Simulation summary

AlB2-type HfB2 (P6/mmm, #191) was studied in r2SCAN, where its formation energy equals -1.09 eV per atom. In experiments on it, the formation enthalpy is -336.1 kJ/mol.